amorphous multicomponent oxide with In, Ga and Zn cations in a mole ratio of 3:1:2, O atom (bonded to 3 In; 3.86 Å from the defect) at interstitial H (charge +1; as a hydroxyl; nearest metals In at 2.4 Å, In at 2.4 Å, Ga at 2.4 Å, Zn at 2.6 Å and Zn at 3.2 Å) by r²SCAN (remark: such values missed their lab check; a learned potential made the glass) → ¹⁷O NMR quadrupolar coupling parameter C_Q 4.15 MHz, electric field gradient asymmetry parameter 0.40
theta-aluminum(III) oxide in C2/m, F–F defect pair (F(O)–F(O)), charge -1, spin 1/2, on the O site with 3 Al at a mean 1.83 Å and the O site with 3 Al at a mean 1.79 Å, about C1 symmetry, nucleus: Al with 3 O at 1.79 to 1.85 Å and 1 Al at 2.46 Å, 2.46 Å from the atom with the most spin by DD-PBE0 on HSE06 geometries (remark: the isotropic part lacks core polarization) → isotropic component of the aluminum-27 hyperfine interaction 266 MHz, axial part b of the aluminum-27 hyperfine interaction (A∥ = A_iso + 2b) 20.8 MHz
gaseous Ru(CH3CH2O)F4 by PBE0-D3(BJ)//ωB97X-D3(BJ) → relative energy of the doublet state with respect to the quartet 44.8 kJ/mol
interstitial hydrogen near the interface of SiO2 with Si0.5Ge0.5(001) pseudomorphically strained to Si, 0.4 Å into the amorphous SiO2 from interface 2, bonded to 1 Si at charge +1, bonded to 1 Si at charge -1, Fermi level at the VBM of Si0.5Ge0.5, against H2 molecules by HSE (remark: one site in one model; not checked against measurements) → E_f (q = -1) 1.75 eV
platinum in Fm-3m, (354) slab, vicinal to (111), no surface reconstruction by LDA on rescaled PBEsol geometries (remark: not checked against measurements) → work function φ 5.88 eV; vs expt.: Pt (Fm-3m): work function 5.65 eV (photoelectric effect and contact potential difference)
HF2⁻-induced splitting of Si(OSiH3)F2-OSiH3 (SiO2 model cluster) at its Si–O bond under aqueous conditions, 1 further explicit water, etchant at 1 mol/L, a second alternative to the lowest path found, associative path by ωB97M-V/SMD//B3LYP-D4 (remark: this method missed its lab check; with so few waters the barrier may be far off) → Gibbs free energy barrier at 25 °C (largest rise from the reactants or any preceding minimum) 41.2 kJ/mol
Ca-doped antipolar o-HfO2 (Pbca), Ca on 3.12% of cation sites, 1.56% compensating and 3.12% uncompensated V_O as fractions of O sites, 0 GPa, Hf31CaO61 quasirandom supercell, single configuration by r2SCAN+rVV10 (remark: not checked against measurements) → shortest pseudocubic lattice parameter 4.991 Å, intermediate-length cell edge in the pseudocubic setting 5.049 Å, long-axis lattice parameter of the pseudocubic cell 5.219 Å
clean hexagonal La2O3(0001), O atom (bonded to H and C, and to La of the surface; donating an H bond to O) of intact adsorbed MeOH, θ = 0.83 nm⁻² by r2SCAN ΔSCF on r2SCAN+rVV10 geometries (remark: its lab check passed, but had no case like this; the substrate's O line converged slowly; at best metastable, as a reacted form is lower) → initial-state part of BE(O 1s) − BE(substrate O 1s) 1.93 eV